First-principles data

compound, space group, case, theory, remark, result, measured
BiCa2LiO, P4/mmm, -, PBEsol, -, single-crystal elastic constant C33 89.05 GPa; single-crystal elastic constant C44 53.33 GPa; Poisson's ratio (Voigt–Reuss–Hill average) 0.184; polycrystalline longitudinal sound velocity 4.764 km/s; shear sound speed (polycrystalline) 2.964 km/s; Debye characteristic temperature from elastic data 358.4 K, -
AgIn3Sr2, Cm, -, optB88-vdW, doubtful: it includes the strain energy of another functional's geometry, E_f -0.52 eV atom⁻¹, -
AlCoNiRh, Pmmm, -, r2SCAN, -, magnetic moment per atom 0.67 μB per atom, -
AsISe, P3m1, -, r2SCAN+D3(BJ), doubtful, average electron effective mass 0.29 m0, -
LiHfRhSn, F-43m, -, PBEsol, -, wavenumber of the lowest-lying optical phonon at the Brillouin zone centre (negative if imaginary) 155.9 cm⁻¹; average high-frequency dielectric constant 17.09; long-wavelength refractive index n∞ averaged over polarisation directions 4.134; birefringence Δn (ne − no) 0.000, -
Cs3FH2, Immm, "+1.5% biaxial strain in (001), no Poisson relaxation", PBEsol+D3(BJ), -, energy relative to the unstrained structure 1.505 meV per atom; half-trace of the in-plane stress tensor (compression negative) 0.570 GPa, -
Ag7CuGe, Imm2, -, PBEsol, -, incompressibility 118 GPa, -
K2SSbScTe3, Pm, -, PBEsol, -, directional harmonic mean hole mass ⟨1/mh*⟩⁻¹ 1.038 m0; isotropic shear modulus μ (Hill approximation) 19.14 GPa; Young's modulus (Voigt–Reuss–Hill average) 47.96 GPa; highest Gamma-point phonon wavenumber of the calculated cell 241.7 cm⁻¹; formation energy referenced to the P2/m phases of K2ScSbTe4 and K2ScSbS4 25.23 meV per atom; Poisson's ratio (Voigt–Reuss–Hill average) 0.253, -
TaW3B4, Pmm2, -, GAM, -, density of states within about 0.2 eV of the Fermi energy 0.335 states/eV per atom, -
As7Ga8N, P3m1, -, PBEsol, -, cell volume per atom 20.9 Å³ per atom, -
SrCa2Ga4, Immm, -, MS-PBEl, -, density of states within about 0.2 eV of the Fermi energy 0.541 states/eV per atom, -
AgAl2Cu3, P3m1, -, PBEsol, -, "bulk resistivity × MFP, c direction 9.652 10⁻¹⁶ Ω m²", -
AgCuHf, I4mm, -, SevenNet-l3i5 (machine-learned potential), without LO-TO splitting, highest-frequency Γ mode without LO–TO splitting 181 cm⁻¹, -
MoSi2Ta3, Fmm2, -, r2SCAN, -, density of states within about 0.2 eV of the Fermi energy 0.727 states/eV per atom; Drude plasma energy ħω_p averaged over directions 3.806 eV; ρ0λ averaged over transport directions 12.98 10⁻¹⁶ Ω m², -
MoRu5, P-62m, -, RPA@r2SCAN, -, E_f -0.04 eV atom⁻¹, -
copper(II) metavanadate, P-1, -, SCAN+rVV10, -, magnetic moment per atom 0.11 μB per atom, -
SrPdCl4, I4/mcm, -, PBEsol, -, directional harmonic mean hole mass ⟨1/mh*⟩⁻¹ 1.940 m0; isotropic shear modulus μ (Hill approximation) 13.97 GPa; Young's modulus (Voigt–Reuss–Hill average) 37.53 GPa; single-crystal elastic constant C11 52.67 GPa; single-crystal elastic constant C12 32.42 GPa; single-crystal elastic constant C13 30.77 GPa, -
potassium metatantalate, Pm-3m, initial space group P4mm, RPA@r2SCAN, -, E_f -2.88 eV atom⁻¹, "formation enthalpy = -1408 kJ/mol, or -2.919 eV/atom (perovskite, powder, calorimetry)"
SbTaTi, P4/nmm, -, r2SCAN+D3(BJ)-ATM, -, E_f -0.15 eV atom⁻¹, -
GaIn3P2Sb2, C2, -, PBEsol+D3(BJ), doubtful: the gap is so narrow that the bands may be crossed or inverted, calculated band gap Eg 0.07 eV, -
InAlN2, P3m1, +0.75% uniaxial strain along [0001], DSH, -, calculated Eg^dir 1.816 eV, "Al0.5In0.5N (alloy, wurtzite, P63mc): optical gap = 2.56 eV (film, sputtered on sapphire, degenerate n-type 10^20-10^21 cm-3, Burstein-Moss shifted)"
RuNi3Al4, P4/mmm, -, HSE06, -, wavenumber of the lowest-lying optical phonon at the Brillouin zone centre (negative if imaginary) 107.6 cm⁻¹, -
Au4Mg2Rh, I4/mmm, -, optB86b-vdW, -, cell volume per atom 18.1 Å³ per atom, -
AlBGa2N4, P-42m, -0.75% biaxial strain parallel to (001), SOGGA, -, calculated band gap Eg 2.91 eV, -